Relaxed structures from a DFT study of P on Ba's site in BaTiO3 (P4mm)

They can include metastable forms and reference structures, such as a clean host or a free molecule. Learned potentials proposed many of the starting structures, and made any amorphous part.

A periodic cell (Ba11O36PTi12, charge +3), relaxed in r2SCAN with forces of up to 0.19 eV/Å left:
60
Lattice="-3.972 -7.944 -4.1134 3.972 -7.944 4.1134 -7.944 3.972 4.1134" pbc="T T T"
Ti -5.847 -6.021 -2.213
O -1.933 -11.947 -1.983
O -3.964 -9.969 -2.004
O -5.981 -7.935 -2.007
O -7.969 -5.905 -1.983
O -3.951 -5.914 -2.019
Ba -3.979 -7.952 -0.082
Ba -0.029 -11.913 0.001
Ba -7.942 -3.989 -0.006
Ba -3.998 -3.999 -0.031
Ba -0.025 -3.989 -0.006
O -2.043 -13.847 0.109
O -2 -9.915 0.133
O -9.88 -6.031 0.112
O -5.97 -5.986 0.112
O -1.989 -5.984 0.082
O -5.972 -1.962 0.102
O -2.027 -2.024 0.061
O -6.027 -9.995 0.278
Ti -1.953 -1.948 1.842
Ti -2.062 -5.998 1.893
Ti -10.004 -5.887 1.902
Ti -6.034 -5.937 1.921
Ti -9.944 -2.076 1.901
Ti -5.988 -2.014 1.911
Ti 1.875 -10.054 2.024
Ti -1.992 -9.956 1.951
Ti 1.853 -5.832 2.044
O -1.958 -11.871 2.114
O -3.996 -9.978 2.134
O 0.032 -9.861 2.106
Ti -5.837 -9.799 2.074
O -6.02 -7.964 2.15
O -2 -7.936 2.124
O -7.918 -5.958 2.121
O -3.972 -5.987 2.069
O 0.022 -6.02 2.121
O -9.889 -3.976 2.093
O -5.966 -3.972 2.053
O -1.96 -3.987 2.06
O -7.92 -1.991 2.115
O -3.975 -1.955 2.062
O -9.863 0.042 2.11
O -6.013 0.023 2.135
Ba -3.952 -3.954 3.772
Ba -3.947 -7.9 4.101
Ba -0.004 -7.941 4.114
Ba -7.952 -3.974 4.066
Ba -0.036 -3.953 4.091
Ba -3.952 -0.042 4.088
O -5.89 -9.865 4.222
O -5.884 -5.874 4.329
O -5.889 -2.061 4.349
O -2.054 -5.881 4.371
Ti -1.848 -6.076 6.177
O -3.973 -5.571 6.496
O -5.569 -3.964 6.515
O -2.361 -3.971 6.535
O -3.967 -2.365 6.513
P -3.967 -3.97 6.656

A periodic cell (Ba11O36PTi12, charge +1), relaxed in r2SCAN with forces of up to 0.31 eV/Å left:
60
Lattice="-3.972 -7.944 -4.1134 3.972 -7.944 4.1134 -7.944 3.972 4.1134" pbc="T T T"
Ti -5.835 -6.038 -2.255
O -2.025 -11.803 -2.064
O -4.019 -9.926 -1.957
O -6.022 -7.915 -1.985
O -1.977 -7.897 -1.972
O -7.969 -5.929 -2.029
O -3.975 -5.896 -2.004
Ti -2.031 -9.935 -1.94
Ba -0.018 -11.931 -0.017
O -2.018 -9.916 0.03
Ba -4.011 -7.926 -0.043
Ba -7.936 -3.985 -0.004
Ba -3.978 -3.985 -0.036
Ba -0.009 -4.01 0.001
O -2.024 -13.853 0.061
O -5.978 -5.957 0.133
O -2.005 -5.954 0.109
O -5.965 -1.988 0.075
O -2.021 -2.005 0.084
O -5.982 -9.96 0.203
Ti -1.975 -5.952 1.937
Ti -9.947 -2.073 1.895
Ti -1.94 -1.95 1.885
Ti -2.083 -9.954 2.011
Ti 1.877 -9.964 1.978
Ti -6.06 -9.824 2.027
Ti -5.948 -5.931 1.957
Ti -5.951 -2.041 1.953
O -1.996 -11.879 2.077
O -3.986 -9.973 2.103
O -7.974 -9.853 2.076
O 0.01 -9.926 2.076
O -2.016 -7.965 2.095
O -5.984 -7.941 2.122
O 1.948 -7.899 2.057
O -4.015 -5.965 2.104
O -8.007 -5.934 2.06
O -0.036 -5.945 2.102
O -5.971 -3.965 2.095
O -2.018 -3.965 2.093
O -7.936 -1.979 2.081
O -4.014 -1.962 2.089
O -5.985 0.022 2.09
O -9.872 0.069 2.104
Ba 0.063 -7.979 4.029
Ba -4 -7.949 4.085
Ba -7.951 -3.961 4.093
Ba -0.027 -3.962 4.063
Ba -3.988 -3.945 4.059
Ba -3.996 -0.003 4.111
O -6.22 2.234 4.096
O -5.929 -9.891 4.191
O -5.927 -5.944 4.244
O -2.01 -5.948 4.199
O -5.967 -1.971 4.215
Ti -1.823 -6.115 5.981
Ti -5.938 -2.087 6.09
O -3.919 -5.727 6.446
O -2.224 -4.029 6.454
P -3.332 -4.637 7.549

A periodic cell (Ba11O36PTi12, charge +2, atomic moments summing to 0.6 μB), relaxed in r2SCAN with forces of up to 0.19 eV/Å left:
60
Lattice="-3.972 -7.944 -4.1134 3.972 -7.944 4.1134 -7.944 3.972 4.1134" pbc="T T T"
Ti -5.853 -6.023 -2.206
O -1.925 -11.961 -1.992
O -3.959 -9.971 -1.988
O -5.987 -7.927 -1.989
O -1.944 -7.945 -2
O -7.985 -5.892 -1.992
O -3.95 -5.905 -1.997
Ba -3.979 -7.949 -0.063
Ba -0.024 -11.931 -0.012
Ba -7.955 -3.986 -0.013
Ba -3.991 -3.987 -0.02
Ba -0.03 -3.967 -0.013
O -2.04 -13.846 0.121
O -1.996 -9.92 0.137
O -9.881 -6.023 0.118
O -5.969 -5.98 0.126
O -1.986 -5.977 0.106
O -5.968 -1.965 0.111
O -2.033 -2.027 0.089
O -5.998 -9.966 0.218
Ti -2.055 -5.992 1.926
Ti -10.007 -5.887 1.903
Ti -6.035 -5.938 1.942
Ti -9.946 -2.066 1.905
Ti -5.988 -2.01 1.932
Ti -1.961 -1.957 1.872
Ti -1.989 -9.961 1.957
Ti 1.905 -10.025 1.995
Ti -5.871 -9.837 2.028
Ti 1.889 -5.864 2.003
O -1.953 -11.869 2.123
O -4.005 -9.99 2.126
O 0.042 -9.857 2.105
O -6.03 -7.98 2.135
O -1.999 -7.942 2.125
O -7.92 -5.957 2.121
O -3.968 -5.983 2.086
O 0.043 -6.032 2.116
O -5.959 -3.97 2.073
O -1.965 -3.983 2.086
O -7.925 -1.991 2.116
O -3.979 -1.957 2.081
O -6.025 0.04 2.122
O -9.857 0.053 2.108
Ba -3.954 -3.955 3.881
Ba -3.956 -7.922 4.091
Ba 0.019 -7.949 4.109
Ba -7.955 -3.974 4.073
Ba -0.019 -3.963 4.081
Ba -3.966 -0.023 4.077
O -5.893 -9.869 4.231
O -5.909 -5.907 4.284
O -2.023 -5.911 4.307
O -5.914 -2.03 4.29
Ti -1.882 -6.043 6.131
O -3.974 -5.594 6.434
O -5.597 -3.966 6.441
O -3.967 -2.343 6.447
O -2.337 -3.972 6.454
P -3.973 -3.973 6.903

A periodic cell (Ba11O36PTi12, charge +3), relaxed in r2SCAN:
60
Lattice="-3.972 -7.944 -4.1134 3.972 -7.944 4.1134 -7.944 3.972 4.1134" pbc="T T T"
Ti -5.854 -6.117 -2.189
O -5.966 -7.943 -1.959
O -7.986 -5.983 -1.964
O -3.93 -5.945 -1.965
O -1.964 -4.033 -2.033
O -3.872 -10.013 -1.932
O -1.891 -7.99 -1.927
Ti -2.037 -9.922 -1.712
O -1.689 -1.805 -0.052
Ba -0.029 -12.056 -0.025
Ba 0.011 -7.958 0.022
Ba -7.968 -4.06 0.017
Ba -0.035 -4.074 0.027
O -2.014 -13.881 0.115
O -1.949 -9.983 0.087
Ba -4.015 -7.978 0.052
O -5.945 -5.979 0.12
O -1.963 -6.008 0.095
O -11.641 -4.05 0.104
Ba -3.977 -4.043 0.054
O -5.967 -2.006 0.069
Ti -6.026 -6.085 1.948
Ti -2.043 -6.073 1.94
Ti -10.022 -2.177 1.919
O -5.89 -11.948 2.025
O -7.882 -9.907 2.045
O -7.986 -6 2.016
Ti -6.025 -2.091 2.005
O -3.896 -1.998 2.038
O -1.963 -11.897 2.132
O -3.934 -9.953 2.108
O 0.037 -9.948 2.121
O -1.955 -7.964 2.103
O -5.945 -7.949 2.107
O 0.11 -6.058 2.107
O -3.933 -5.978 2.101
O -1.932 -3.959 2.056
O -5.948 -3.949 2.106
O -7.899 -2.016 2.09
Ti -6.072 -10.102 2.188
Ti -2.088 -10.043 2.179
O -6.006 0.087 2.197
Ti -1.972 -2.052 2.252
Ba -3.975 -7.999 4.085
Ba 0.037 -8.012 4.126
Ba -3.978 -4.008 4.057
Ba 0.004 -4.031 4.144
O -1.978 -2.027 4.108
Ba -3.95 -0.071 4.101
O -5.883 -9.943 4.159
O -5.963 -5.986 4.191
O -1.975 -6.012 4.158
O -5.924 -2.068 4.247
Ti -1.868 -6.01 5.939
Ti -6.143 -6.22 5.975
Ti -5.97 -1.898 6.112
O -5.93 -0.01 6.149
O -3.941 -5.818 6.465
O -5.618 -4.066 6.475
P -4.62 -4.787 7.49

A periodic cell (Ba11O36PTi12, charge +1), relaxed in r2SCAN with forces of up to 0.35 eV/Å left:
60
Lattice="-3.972 -7.944 -4.1134 3.972 -7.944 4.1134 -7.944 3.972 4.1134" pbc="T T T"
Ti -5.873 -6.043 -2.202
O -1.987 -11.925 -2.014
O -3.936 -9.937 -1.97
O -5.971 -7.896 -1.968
O -1.953 -7.921 -1.988
O -7.962 -5.949 -2.011
O -3.944 -5.906 -1.994
O -1.969 -3.967 -2.022
O -5.96 -9.919 -0.001
Ba -3.994 -7.943 -0.006
Ba -0.03 -7.933 -0.03
Ba -7.949 -3.991 -0.024
Ba -4.002 -3.979 0.027
Ba -0.014 -3.996 0.007
O -1.747 -1.742 -0.031
O -2.007 -13.862 0.1
O -1.983 -9.918 0.122
O -9.909 -5.964 0.096
O -1.986 -5.958 0.118
O -5.943 -5.933 0.115
O -5.962 -1.969 0.128
Ti 1.813 -10.103 1.881
Ti -10.036 -5.88 1.902
Ti -10.005 -2.091 1.885
Ti -2.08 -9.982 1.955
Ti -6.024 -6.009 1.953
Ti -2.041 -6.004 1.956
Ti -6.028 -2.027 1.967
O -5.916 -11.86 2.068
O -1.972 -11.881 2.107
Ti -6.066 -10.021 2.123
O -7.902 -9.882 2.05
O -3.956 -9.903 2.101
O 0.025 -9.905 2.117
O -5.937 -7.905 2.104
O -1.97 -7.905 2.125
O 0.057 -6.003 2.128
O -7.923 -5.937 2.104
O -3.93 -5.926 2.117
O -5.943 -3.921 2.126
O -1.956 -3.902 2.052
O -7.949 -1.974 2.093
O -3.911 -1.949 2.053
O -6.011 0.057 2.139
Ti -1.997 -1.983 2.219
O 2.212 -7.996 2.341
P 3.302 -8.604 3.441
Ba -7.994 -7.981 4.041
Ba -3.959 -7.953 4.075
Ba -0.032 -7.946 4.126
Ba -3.976 -3.969 4.093
Ba -0.025 -3.972 4.105
Ba -3.984 0.005 4.119
O -5.946 -9.907 4.154
O -5.951 -5.941 4.209
O -2.035 -5.94 4.289
O -5.956 -2.029 4.269
Ti -1.89 -5.973 6.137
Ti -5.998 -1.886 6.119
O -4.036 -5.726 6.455

A periodic cell (Ba25O78PTi26, charge +3), relaxed in r2SCAN with forces of up to 0.10 eV/Å left:
130
Lattice="11.9159 3.972 0 0 11.9159 -4.1134 3.972 0 12.3402" pbc="T T T"
O 0.229 11.852 -3.98
O 5.94 13.863 -4.001
O 1.993 8.046 -2.067
O 3.94 9.932 -2.055
Ti 5.886 9.903 -2.133
Ti 9.876 9.987 -2.116
O 8.04 13.88 -2.053
O 5.966 7.926 -1.974
O 7.957 9.926 -1.98
O 11.92 9.928 -1.964
O 5.969 11.907 -1.981
O 9.941 11.918 -2.013
O 2.048 11.887 -1.925
O 11.95 13.855 -1.884
Ti 9.915 13.949 -1.824
Ti 1.897 9.91 -1.707
Ba 3.949 3.948 0.002
Ba 7.904 3.942 0.045
Ba 3.972 7.878 0.021
Ba 7.913 7.921 0.002
Ba 11.911 7.88 0
Ba 3.977 11.919 0.03
Ba 7.912 11.891 0.015
O 2.044 2.005 0.103
O 5.953 5.922 0.135
O 1.97 5.967 0.132
O 9.88 5.966 0.119
O 1.987 9.898 0.118
O 5.912 9.913 0.114
O 9.907 9.909 0.122
Ba 11.878 11.835 0.075
O 9.918 13.893 0.055
Ti 1.863 1.834 1.895
Ti 9.962 5.86 1.913
Ti 5.864 1.945 1.978
Ti 1.985 5.832 1.983
Ti 5.976 5.904 1.974
Ti 9.909 9.828 1.965
Ti 5.944 9.862 1.953
O 4.002 1.962 2.116
O 5.965 3.947 2.133
O 1.973 3.968 2.112
O 3.948 5.943 2.138
O 7.918 5.933 2.129
O 5.933 7.928 2.112
O 9.906 7.939 2.123
Ti 1.967 9.842 2.116
O 3.939 9.917 2.132
O 7.91 9.914 2.111
O 11.883 9.91 2.133
O 5.947 11.92 2.124
O 9.915 11.944 2.107
Ti 9.886 13.868 2.124
O 11.919 13.901 2.123
O 9.889 3.967 2.196
O 11.903 5.989 2.169
O 1.965 7.973 2.151
Ba 3.953 3.911 4.092
Ba 7.904 3.968 4.149
Ba 3.978 7.842 4.087
Ba 7.964 7.878 4.088
Ba 11.901 7.902 4.113
Ba 11.84 11.807 4.066
Ba 3.954 11.925 4.071
Ba 7.938 11.9 4.077
Ba 11.873 4 4.172
O 5.919 9.878 4.168
O 9.921 13.873 4.194
O 13.896 13.883 4.196
O 1.969 1.962 4.284
O 5.968 1.971 4.257
O 9.911 5.945 4.296
O 5.937 5.971 4.291
O 9.887 9.906 4.276
O 13.883 9.897 4.266
Ti 6.05 9.911 5.946
Ti 13.689 13.668 5.997
Ti 5.918 1.928 6.108
Ti 5.942 5.885 6.137
Ti 9.896 5.947 6.121
Ti 13.861 5.877 6.105
Ti 13.924 9.796 6.108
Ti 9.98 9.894 6.121
Ti 9.794 13.865 6.117
O 7.956 1.99 6.234
O 5.996 11.878 6.156
O 9.922 11.913 6.244
O 13.89 11.902 6.242
O 11.932 13.899 6.233
O 3.978 1.981 6.252
O 5.939 3.999 6.251
O 9.912 3.964 6.257
O 13.886 3.969 6.253
O 3.933 5.964 6.263
O 7.901 5.981 6.269
O 11.901 5.958 6.274
O 9.904 7.945 6.276
O 13.887 7.935 6.278
O 5.855 8.068 6.345
O 7.869 9.918 6.3
O 11.885 9.928 6.257
O 3.966 10.085 6.497
P 15.201 15.085 7.516
Ba 3.959 3.941 8.238
Ba 7.894 3.947 8.246
Ba 11.856 3.987 8.222
Ba 7.877 11.898 8.238
O 14.162 14.098 8.208
Ba 3.957 7.875 8.322
Ba 7.938 7.892 8.266
Ba 11.892 7.923 8.252
Ba 11.871 11.889 8.284
O 5.955 1.967 8.368
O 9.91 5.944 8.385
O 13.893 5.875 8.43
O 5.933 5.952 8.369
O 9.92 9.93 8.363
O 13.89 9.931 8.374
Ti 5.832 1.865 10.24
Ti 5.909 5.862 10.23
Ti 9.877 5.918 10.229
O 3.989 2.025 10.308
O 7.967 1.968 10.338
Ti 13.877 6.061 10.27
O 9.926 3.935 10.353
O 5.962 3.998 10.359
O 11.958 5.864 10.379
O 7.954 5.954 10.371
O 13.891 7.911 10.359
O 14.2 3.871 10.612

A periodic cell (Ba25O78PTi26, charge +1), relaxed in r2SCAN with forces of up to 0.14 eV/Å left:
130
Lattice="11.9159 3.972 0 0 11.9159 -4.1134 3.972 0 12.3402" pbc="T T T"
Ti 1.904 9.934 -2.186
Ti 5.914 9.921 -2.143
Ti 9.909 9.997 -2.142
O 8.045 13.903 -2.062
O 6.004 7.934 -1.993
O 2.004 7.962 -1.992
O 4.028 9.936 -1.997
O 7.993 9.936 -1.986
O 11.929 9.927 -1.985
O 2.037 11.924 -1.962
O 6 11.923 -1.991
O 9.958 11.935 -2.048
O 11.942 13.878 -1.944
Ti 9.935 13.964 -1.906
Ba 3.962 3.967 -0.013
Ba 7.916 3.97 0.025
Ba 3.967 7.936 -0.03
Ba 7.93 7.949 -0.002
Ba 11.933 7.911 -0.015
Ba 3.974 11.903 -0.017
Ba 7.935 11.909 0.005
Ba 11.943 11.89 0.005
O 9.938 13.909 0.032
O 2.022 2.003 0.099
O 5.966 1.977 0.103
O 1.997 5.958 0.129
O 5.964 5.951 0.133
O 9.907 5.986 0.123
O 1.997 9.933 0.142
O 5.963 9.929 0.137
O 9.935 9.936 0.116
Ti 1.891 1.883 1.895
Ti 9.968 5.895 1.922
Ti 5.889 1.972 1.954
Ti 2.002 5.887 1.969
Ti 5.982 5.948 1.975
Ti 1.998 9.874 1.963
Ti 5.955 9.914 1.972
Ti 9.934 9.868 1.957
Ti 9.929 13.883 2.043
O 4.013 1.978 2.102
O 1.992 3.982 2.112
O 5.98 3.963 2.123
O 3.973 5.958 2.129
O 7.946 5.958 2.123
O 11.921 5.993 2.145
O 5.962 7.945 2.126
O 1.985 7.964 2.133
O 9.934 7.961 2.114
O 3.977 9.934 2.128
O 7.943 9.936 2.134
O 11.91 9.932 2.12
O 5.962 11.919 2.13
O 9.93 11.957 2.098
O 11.901 13.913 2.11
O 9.92 3.987 2.181
Ba 3.973 3.938 4.083
Ba 7.921 3.987 4.133
Ba 11.942 3.977 4.113
Ba 4 7.903 4.08
Ba 7.956 7.933 4.096
Ba 11.925 7.921 4.097
Ba 3.986 11.915 4.095
Ba 7.932 11.903 4.091
Ba 11.882 11.855 4.053
O 5.976 1.98 4.241
O 9.933 13.893 4.191
O 13.909 13.904 4.223
O 1.991 1.979 4.267
O 5.955 5.962 4.254
O 9.937 5.965 4.265
O 5.908 9.919 4.299
O 9.933 9.928 4.253
O 13.902 9.917 4.256
Ti 13.736 13.729 6.01
Ti 5.944 1.967 6.091
Ti 5.965 5.944 6.099
Ti 13.899 5.888 6.091
Ti 9.936 5.957 6.09
Ti 13.941 9.829 6.094
Ti 6.066 9.929 6.143
Ti 9.997 9.921 6.098
Ti 9.827 13.888 6.08
O 3.985 1.99 6.243
O 7.962 1.996 6.219
O 5.954 3.984 6.237
O 9.93 3.977 6.23
O 3.957 5.958 6.24
O 7.932 5.98 6.243
O 5.897 7.974 6.25
O 7.929 9.923 6.241
O 11.912 9.942 6.241
O 6.013 11.929 6.197
O 9.938 11.923 6.231
O 13.92 11.93 6.244
O 11.94 13.914 6.231
O 13.907 3.99 6.25
O 11.924 5.967 6.252
O 9.935 7.956 6.251
O 13.903 7.958 6.26
O 3.914 10.148 6.475
P 15.235 15.225 7.576
Ba 3.988 3.958 8.226
Ba 7.914 3.965 8.223
Ba 11.894 3.985 8.2
Ba 7.945 7.924 8.239
Ba 11.916 7.935 8.231
Ba 7.902 11.905 8.225
O 14.147 14.14 8.236
Ba 3.992 7.917 8.254
O 5.997 9.899 8.342
O 9.947 9.94 8.348
Ba 11.89 11.908 8.257
O 5.97 1.985 8.365
O 9.944 5.946 8.365
O 13.909 5.902 8.411
O 5.958 5.96 8.353
O 13.905 9.931 8.353
Ti 5.857 1.901 10.233
Ti 5.937 5.918 10.208
Ti 9.908 5.936 10.207
O 3.997 2.025 10.315
O 7.985 1.988 10.342
O 9.948 3.954 10.343
O 7.981 5.96 10.35
Ti 13.898 6.059 10.252
O 5.982 4.001 10.358
O 11.97 5.89 10.367
O 13.911 7.919 10.354
O 14.129 3.907 10.591

A periodic cell (Ba25O78PTi26, charge +2, atomic moments summing to 0.6 μB), relaxed in r2SCAN with forces of up to 0.13 eV/Å left:
130
Lattice="11.9159 3.972 0 0 11.9159 -4.1134 3.972 0 12.3402" pbc="T T T"
Ti 5.923 9.929 -2.154
Ti 1.912 10.015 -2.211
Ti 9.913 10.007 -2.158
Ti 9.961 13.981 -2.217
O 0.021 5.944 -2.005
O 1.993 7.908 -2.007
O 5.984 7.903 -2.003
O 4.009 9.913 -2.005
O 7.989 9.892 -2.009
O 2.021 11.914 -1.998
O 5.984 11.9 -2.014
O 9.949 11.885 -2.01
O 7.956 13.901 -2.008
O 11.922 13.866 -1.998
Ba 3.984 11.913 -0.06
Ba 3.995 3.987 0.011
Ba 7.962 3.974 0.011
Ba 3.966 7.943 -0.032
Ba 11.92 7.927 0.002
Ba 7.943 7.954 -0.013
Ba 7.962 11.922 -0.042
Ba 11.913 11.91 -0.02
O 2.046 2.033 0.105
O 5.969 1.983 0.105
O 1.992 5.951 0.101
O 5.973 5.961 0.109
O 9.889 6.007 0.108
O 1.977 9.931 0.096
O 5.976 9.922 0.096
O 9.939 9.924 0.106
O 9.942 13.914 0.124
Ti 1.949 1.95 1.901
Ti 5.964 1.987 1.948
Ti 2.004 5.925 1.942
Ti 9.993 5.919 1.9
Ti 1.976 9.896 1.913
Ti 5.976 9.907 1.925
Ti 9.947 9.901 1.945
Ti 9.939 13.886 1.946
Ti 5.998 5.953 1.951
O 3.994 1.979 2.101
O 1.988 3.992 2.102
O 5.967 3.981 2.098
O 9.909 3.976 2.114
O 3.969 5.974 2.105
O 7.935 5.963 2.11
O 11.923 5.994 2.115
O 1.986 7.973 2.105
O 5.966 7.965 2.11
O 9.938 7.965 2.109
O 3.978 9.935 2.071
O 7.942 9.938 2.109
O 11.919 9.941 2.103
O 5.973 11.935 2.076
O 9.93 11.939 2.108
O 11.925 13.919 2.114
Ba 3.977 11.915 3.869
Ba 3.98 7.933 4.046
Ba 7.97 11.912 4.046
Ba 3.972 3.955 4.053
Ba 7.959 3.977 4.076
Ba 11.909 3.979 4.059
Ba 7.975 7.93 4.065
Ba 11.923 7.947 4.077
Ba 11.926 11.907 4.052
O 1.979 1.993 4.221
O 5.975 1.996 4.212
O 5.956 5.966 4.239
O 9.941 5.968 4.247
O 9.937 9.948 4.246
O 13.911 9.941 4.248
O 5.919 9.984 4.289
O 9.937 13.905 4.254
O 13.953 13.959 4.303
Ti 5.977 1.962 6.034
Ti 13.896 5.927 6.036
Ti 5.971 5.894 6.073
Ti 9.939 5.949 6.071
Ti 6.064 9.837 6.115
Ti 10.009 9.933 6.083
Ti 13.954 9.858 6.083
Ti 13.822 13.805 6.121
Ti 9.939 13.898 6.082
O 3.98 2.009 6.191
O 7.939 2.01 6.228
O 5.963 3.989 6.223
O 9.932 4 6.231
O 13.896 3.994 6.19
O 3.973 5.96 6.232
O 7.929 5.994 6.226
O 11.925 5.988 6.231
O 5.89 7.996 6.226
O 9.92 7.986 6.23
O 13.904 7.964 6.228
O 7.906 10.021 6.223
O 11.925 9.965 6.224
O 9.964 11.945 6.237
O 13.982 11.97 6.228
O 11.959 13.973 6.225
O 3.977 10.286 6.436
O 5.605 11.908 6.445
P 3.981 11.912 6.891
Ba 3.976 3.973 8.183
Ba 7.953 3.981 8.182
Ba 11.905 3.977 8.167
Ba 7.959 7.935 8.216
Ba 3.977 7.974 8.228
Ba 11.908 7.952 8.201
Ba 7.938 11.909 8.239
Ba 11.905 11.898 8.239
O 5.959 5.952 8.345
O 6.012 9.881 8.338
O 9.935 9.921 8.34
O 13.918 9.926 8.334
O 13.855 13.856 8.329
O 5.922 1.933 8.412
O 9.938 5.948 8.358
O 13.956 5.904 8.407
Ti 6.055 2.076 10.237
Ti 9.861 5.949 10.197
Ti 5.908 6.041 10.189
Ti 13.813 6.045 10.234
O 7.92 1.91 10.34
O 5.895 3.902 10.34
O 7.956 5.921 10.335
O 11.97 5.866 10.339
O 13.988 7.879 10.337
O 9.912 3.941 10.353
O 3.986 1.621 10.552
O 14.272 3.97 10.561

A periodic cell (Ba11O36PTi12, charge +3), relaxed in r2SCAN with forces of up to 0.26 eV/Å left:
60
Lattice="-3.972 -7.944 -4.1134 3.972 -7.944 4.1134 -7.944 3.972 4.1134" pbc="T T T"
Ti -5.84 -6.028 -2.233
O -6.006 -7.889 -2.023
O -7.982 -5.869 -1.973
O -3.962 -5.909 -1.986
O -1.972 -3.973 -2.037
O -1.938 -7.895 -1.892
O -4.02 -9.916 -1.799
Ti -2.155 -9.783 -1.812
Ba -4.02 -11.88 0.029
Ba -0.026 -11.85 0.029
O -2.003 -9.905 0.027
Ba -4.046 -7.887 0.039
Ba -0.01 -7.899 0.016
Ba -8.042 -3.993 -0.009
Ba -3.998 -4.007 0.007
Ba -0.019 -4.041 0.016
O -2.019 -13.766 0.09
O -5.985 -5.937 0.13
O -1.972 -5.936 0.124
O -1.969 -2.121 0.108
O -5.967 -1.976 0.051
O -6.003 -9.905 0.228
Ti -6.067 -5.912 1.936
Ti -10.001 -2.061 1.914
Ti -5.993 -2.046 1.928
Ti -1.974 -2.008 1.918
Ti 1.91 -10.102 2.047
Ti -2.042 -5.988 1.956
O -7.989 -5.93 2.034
O -1.947 -11.831 2.108
O -3.983 -9.971 2.134
Ti -2.111 -9.948 2.132
Ti -6.109 -9.76 2.05
O 0.099 -9.836 2.136
O -7.945 -9.675 2.123
O -1.991 -7.964 2.093
O 0.138 -6.051 2.124
O -3.941 -5.931 2.107
O -1.929 -3.977 2.149
O -5.975 -3.947 2.078
O -7.894 -1.961 2.074
O -3.958 -1.993 2.068
O -5.878 -0.01 2.116
O -5.941 -7.876 2.168
Ba -3.98 -3.933 3.973
Ba 0.154 -7.988 4.053
Ba -4.007 -7.933 4.071
O -1.897 -6.023 4.125
Ba -3.944 -0.009 4.067
O -5.95 -9.924 4.214
O -6.819 2.631 4.193
O -5.903 -2.043 4.309
O -5.922 -5.829 4.35
Ti -1.786 -6.18 5.877
Ti -5.941 -1.721 6.143
O -6.021 0.127 6.103
O -3.831 -6.043 6.207
O -2.438 -4.034 6.291
O -4.964 -4.084 6.966
P -3.598 -4.746 7.105
